Simulation summary

Compound & Space group & Case & observed & Method & Remark & Result \\
\hline
TaS2 & - & sheet, two layers, turned 180°, S over a hollow & - & MS2 & - & density of states N(E) averaged over approximately E_F ± 0.2 eV 0.737 states/eV per atom \\
indium gallium oxide (InGaO2) & - & nanosheet & - & PBE+D3(BJ) & doubtful & EA 6.5 eV \\
yttrium scandium aluminum nitride (YScAlN3) & P2/c, monoclinic & 2 + 2 superlattice & - & PBEsol & doubtful: the gap is so narrow that the bands may be inverted & effective mass of electrons 0.27 m_e \\
calcite-type InBO3 & - & - & volume = 10.36 Å³/atom (296 K, diffraction) & MACE-MPA-0 (machine-learned potential) & - & volume per atom 11 Å3/atom \\
cobalt bromide (CoBr2) & - & nanosheet & - & rev-vdW-DF2 & - & magnetic moment per atom 1.0 μ_B/atom \\
intermetallic Re3Ga & I4/mmm, tetragonal & - & - & PET-OMat-S (machine-learned potential) & - & second-order elastic constant C11 250.7 GPa; second-order elastic constant C12 243.9 GPa; second-order elastic constant C13 247.2 GPa; second-order elastic constant C33 263.8 GPa; second-order elastic constant C44 43.23 GPa; frequency of the highest optical mode at Γ in the computed cell 210.0 1/cm \\
Al3Ga3P2As4 & Pmn21, orthorhombic & 2 + 2 superlattice & - & MACE-MPA-0 (machine-learned potential) & - & B_0 79 GPa \\
Cd3ZnS2Se2 & Pm, monoclinic & - & - & PBEsol & - & volume per atom 25 Å3/atom \\
indium sulfide (InS) & - & nanosheet, two layers, turned 180°, S over S & - & revPBE & - & ionization potential 6.1 eV \\
intermetallic NiAuMgZn & P4/mmm, tetragonal & 2 + 2 superlattice & - & LDA & - & density of states N(E) averaged over approximately E_F ± 0.4 eV 0.419 states/eV per atom \\
zirconium tungsten tin selenide (ZrWSn2Se8) & C2/m, monoclinic & - & - & revPBE & - & computed band gap 0.0 eV \\
TiAl & P-6m2 & 3 + 3 superlattice & TiAl (P4/mmm): density = 3.91 g/cm³ & PBEsol & - & calculated density 3.802 g cm⁻³; mean NN distance 2.794 Å; lattice constant a 2.901 Å; c-axis lattice parameter 13.45 Å; mean separation ⟨d⟩ between titanium and its 12 closest neighbors 2.852 Å; mean separation ⟨d⟩ between aluminum and its 12 closest neighbors 2.848 Å \\
WS2 & P63/mmc & - & - & LDA & - & effective mass of electrons 0.47 m_e \\
GaSb & - & sheet, two layers, parallel, Sb over Ga & - & r2SCAN & - & density of states N(E) averaged over approximately E_F ± 0.2 eV 0.384 states/eV per atom \\
Mn2Cu2Cd2AlIn & P4mm, tetragonal & 1 + 1 superlattice & - & SevenNet-l3i5 (machine-learned potential) & - & volume per atom 16 Å3/atom \\
Cr2Se2Te & - & nanosheet & - & r2SCAN+rVV10 & doubtful: it includes the strain energy of another functional's geometry & E_form -0.6 eV/atom \\
2H-CuScO2 & P63/mmc, hexagonal & - & CuScO2 (phase not stated): band gap = 3.5 eV & HSE06 & - & computed band gap 3.8 eV \\
sodium lithium telluride (NaLiTe) & P4/nmm, tetragonal & - & - & SCAN & doubtful: it includes the strain energy of another functional's geometry & E_form -1.1 eV/atom \\
SnSiCS & - & nanosheet, two layers, turned 180°, Sn over S & - & MACE-MPA-0+D3(BJ) (machine-learned potential) & - & adhesion energy between the two layers 0.204 J m-2 \\
TiSi2C3 & P63mc, hexagonal & - & - & r2SCAN & - & effective mass of electrons 0.77 m_e \\
Al2AsP & P-4m2, tetragonal & 3 + 3 superlattice & - & PBE & - & calculated density 2.995 g cm⁻³; mean NN distance 2.427 Å; lattice constant a 3.975 Å; c-axis lattice parameter 16.83 Å; mean separation ⟨d⟩ between phosphorus and its 4 closest neighbors 2.401 Å; mean separation ⟨d⟩ between arsenic and its 4 closest neighbors 2.464 Å \\
indium telluride (InTe) & - & nanosheet, two layers, turned 180°, Te over a hollow & - & r2SCAN & - & EA 3.9 eV \\
VNbAsP & Imm2, orthorhombic & - & - & PET-OMAD-S (machine-learned potential) & - & volume per atom 15 Å3/atom \\
C & - & nanosheet, two layers, parallel, C over a hollow & - & non-SCC DFTB+LJ (tight binding) & - & computed band gap 0.0 eV \\
strontium palladium germanide (SrPd2Ge2) & I4/mmm, tetragonal & - & - & r2SCAN & - & E_form -0.7 eV/atom \\
CoNiCu & P3m1 & - & - & PBEsol & - & lattice constant a 2.462 Å; c-axis lattice parameter 6.100 Å; calculated density 9.393 g cm⁻³; mean NN distance 2.434 Å; mean separation ⟨d⟩ between cobalt and its 12 closest neighbors 2.465 Å \\
indium gallium aluminum arsenide (InGa2AlAs4) & Pm, monoclinic & - & - & PBEsol+D3(BJ) & - & reciprocal of the direction-averaged inverse hole effective mass 0.077 m_e \\
molybdenum sulfide (MoS2) & - & nanosheet, two layers, parallel, S over S & - & rSCAN & - & EA 4.3 eV \\
scandium indium nitride (Sc2InN3) & Immm, orthorhombic & - & - & PBE & - & lattice constant a 3.253 Å; length of lattice vector b 4.589 Å; c-axis lattice parameter 9.687 Å; calculated density 5.667 g cm⁻³; mean NN distance 2.248 Å; mean separation ⟨d⟩ between indium and its 6 closest neighbors 2.336 Å \\
intermetallic Ti2Sn & P63/mmc, hexagonal & - & - & RPBE & - & density of states N(E) averaged over approximately E_F ± 0.4 eV 0.875 states/eV per atom \\
Al2SbAs & P-4m2, tetragonal & 3 + 3 superlattice & - & PET-OMAD-S (machine-learned potential) & - & E_form -0.3 eV/atom \\
Bi2SeTe2 & - & nanosheet, two layers, turned 180°, Te over Se & - & PBE+D3(BJ) & doubtful & ionization potential 5.0 eV \\